DFT results

We ran DFT-HSE06 on tin(IV) sulfide (SnS2) (Fd-3m, cubic) (-2.4% uniaxial deformation along [001]) and found that its atomic volume is 23.4 Å³/atom.
When CsAcTeSe (R3m, rhombohedral) is calculated with r²SCAN+D3(BJ)-ATM (remark: without LO-TO splitting), the highest phonon wavenumber at q = 0 (without LO–TO splitting) is 133 cm-1.
We ran r²SCAN+D3(BJ) on Hg2MoWO8 (C2) and found that its electron band mass is 0.81 m_0.
We ran DFT-PBEsol on Nb3Mo3PtAl (R3, rhombohedral) (remark: without LO-TO splitting) and found that its highest phonon wavenumber at q = 0 (without LO–TO splitting) is 321 cm-1.
When Cu2AlGaS4 (I-4, tetragonal) is calculated with DFT-r2SCAN, the formation energy per atom is -0.86 eV/atom.
When NiAs-type barium monoxide is calculated with DFT-HSE06, the computed band gap Eg is 3.68 eV. In the lab, BaO (phase not stated) shows a band gap of 3.8 eV (123 to 303 K).
We ran HSE06+D3 on SeTe2 (P1, triclinic) (under biaxial strain of -0.5% in the (001) plane) and found that its a is 4.499 Å, its lattice parameter b is 7.065 Å, its c-axis lattice parameter is 7.119 Å, its density ρ is 5.744 g/cm³, its average nearest-neighbor distance is 2.619 Å and its minimum first-shell distance around Se is 2.582 Å.
When SrCa3Ag6Al2 (R3m, rhombohedral) is calculated with DFT-PBEsol, the lowest Γ-point phonon frequency excluding acoustic modes (imaginary reported as negative) is 60.29 cm-1.
We ran DFT-r2SCAN on AgInGeSe4 (I-4, tetragonal) and found that its a is 5.831 Å, its c-axis lattice parameter is 10.99 Å, its density ρ is 5.430 g/cm³ and its average nearest-neighbor distance is 2.455 Å.
We ran r²SCAN+SOC on ordered Sn0.9Si0.1 (R3m, rhombohedral) (under biaxial strain of +3% in the (0001) plane, other dimensions fixed) and found that its computed band gap Eg is 0.00 eV.
When Cd3SeTe2 (P63mc, hexagonal) is calculated with GW (G0W0 from r²SCAN), the computed minimum direct band gap is 1.274 eV.
When Ca2MgAsSb (Cmc21, orthorhombic) (at a pressure of 4 GPa) is calculated with r²SCAN+SOC, the computed minimum direct band gap is 1.289 eV.
We ran DFT-r2SCAN on Al3AsSb2 (I-4m2) (-1.2% biaxial strain in the (001) plane) and found that its a is 4.205 Å, its c-axis lattice parameter is 18.23 Å, its density ρ is 4.115 g/cm³, its average nearest-neighbor distance is 2.573 Å, its minimum first-shell distance around Sb is 2.640 Å and its longest Sb–neighbour distance in the first coordination sphere is 2.640 Å.
When Heusler ScCu2In (under biaxial strain of -2% in the (001) plane) is calculated with DFT-r2SCAN, the density ρ is 7.511 g/cm³, the average nearest-neighbor distance is 2.742 Å, the minimum first-shell distance around In is 2.742 Å, the longest In–neighbour distance in the first coordination sphere is 2.742 Å and the out-of-plane strain ε⊥ for the (001) orientation is 2.607 %.
We ran DFT-PBEsol on silver tetrathiophosphate (Ag3PS4) (Pmn21, orthorhombic) and found that its atomic volume is 20.6 Å³/atom. In experiments on it, the volume is 21.32 Å³/atom (diffraction).
We ran DFT-HSE06 on Nb3Co2In3 (P-62m, hexagonal) and found that its formation energy per atom is -0.07 eV/atom.
We ran DFT-PBEsol on BaPdAgIn (R3m) and found that its bulk modulus B is 48 GPa.
We ran DSH on Al2BP2As (I-4m2) (-1.6% biaxial strain in the (001) plane) and found that its computed minimum direct band gap is 1.683 eV.
When Cr2Ta2C3 (C2/m, monoclinic) is calculated with DFT-PBEsol, the bulk modulus B is 269 GPa.
We ran DFT-PBEsol on K2AlGaSe4 (I-4, tetragonal) and found that its electron band mass is 0.26 m_0.
We ran rMS-RPBEl on Sc2BiGaO (P4/mmm, tetragonal) and found that its density of states N(E) averaged over approximately EF ± 0.4 eV is 0.650 states/eV per atom.
We ran DFT-HSE06 on cuprous selenide (Cu2Se) (Pn-3m, cubic) and found that its lowest Γ-point phonon frequency excluding acoustic modes (imaginary reported as negative) is 31.89 cm-1.
When Ti2MoGa (P4/mmm, tetragonal) (fixed Ti2MoAl cell) is calculated with WC, the computed band gap Eg is 0.00 eV.
We ran DFT-r2SCAN on YScAu2Ge2 (P3m1, trigonal) (under biaxial strain of +0.8% in the (0001) plane) (remark: doubtful: the average over energy may be far from the value at the Fermi level itself, and can even change the other way) and found that its density of states N(E) averaged over approximately EF ± 0.2 eV is 0.287 states/eV per atom.